DFT results

Within r²SCAN+SOC, Hf substituting for Y in MgYSc4 (P4/mmm) (1 in 4) is found to have a ΔE_sub of 0.28 eV.

Within HSE06, the (110) surface of La2RuPd (Fm-3m) (12.6 Å film) (remark: doubtful: it includes the strain energy of another functional's geometry) is found to have a surface energy of 0.87 J/m².

Al_Ge in monoclinic ordered Sn0.75Ge0.25Se (Pm, monoclinic) (1-in-4 replacement) was studied in AK13, where its calculated largest gap near EF equals 0.723 eV and its calculated electronic gap between occupied and empty levels equals 0.000 eV.

Within PBEsol, the (100) surface of Pu2Pt2In (P4/mbm) (3.8 Å film) (remark: not the ground state) is found to have an average nearest-neighbor distance of 2.651 Å, a film thickness (nucleus to nucleus) of 2.955 Å and a minimum interatomic distance of 2.563 Å.

Within HSE06, CdPbS2 (C2/m) is found to have a calculated energy band gap of 1.32 eV.

Within HSE06, Sn substituting for Ti (site 1 of 4) in HfTi4NbN6 (P3m1) (1 in 16) (remark: doubtful: it includes the strain energy of another functional's geometry) is found to have a ΔE_sub of 7.48 eV.

Within HSE06, In substituting for Al in Ca3Al2As4 (C2/c) (1 in 8) is found to have a calculated largest gap near EF of 1.726 eV and a calculated electronic gap between occupied and empty levels of 1.726 eV.

In experiments on ScCuS2 (P3m1), the band gap is 2.05 eV (powder, diffuse reflection spectroscopy). trigonal ScCuS2 (P3m1, trigonal) was studied in LDA, where its calculated energy band gap equals 0.84 eV.

Mg_Si in 3C-SiC (F-43m, cubic) (1-in-27 replacement) was studied in OFR2, where its total magnetic moment per cell equals 2 μ_B and its maximum site-projected spin moment equals 0.176 μ_B.

Within PET-OMAD-S (machine-learned potential), Nb2GaN (P63/mmc) is found to have a Voigt–Reuss–Hill shear modulus of 79.24 GPa, a Young's modulus E in the Hill approximation of 207.5 GPa, an elastic modulus C11 of 248.7 GPa, an elastic modulus C12 of 105.8 GPa, an elastic modulus C13 of 171.3 GPa and an elastic modulus C33 of 273.4 GPa.

Er substituting for Pb in α-PbO2 (Pbcn) (1 in 16) was studied in SOGGA, where its total magnetic moment per cell equals 4.076 μ_B and its maximum site-projected spin moment equals 3.039 μ_B.

Within r2SCAN, Cd3Hg2Se2S3 (Imm2) is found to have a hole eff. mass (directional harmonic avg.) of 0.176 mₑ and a mixing energy relative to Cd3Hg2Se5 and Cd3Hg2S5 in the Imm2 structure of 8.439 meV/atom.

The (010) face of orthorhombic ordered Cd0.5Hg0.5S (Pmc2_1, orthorhombic) (14.3 Å slab) was studied in PET-OMat-S (machine-learned potential), where its surface energy equals 0.16 J/m².

P substituting for S in W2SSeTe2 (P3m1) (1 in 4) was studied in SOGGA (remark: doubtful: it includes the strain energy of another functional's geometry), where its ΔE_sub equals 1.30 eV.

Within LDA, monoclinic Y6P5As (C2/m, monoclinic) is found to have a N(E) within ~0.4 eV of EF of 0.113 states/eV per atom.

Within r²SCAN+rVV10, Zr3RhNi2Ga3 (P-62m) is found to have an E_f of -0.76 eV per atom.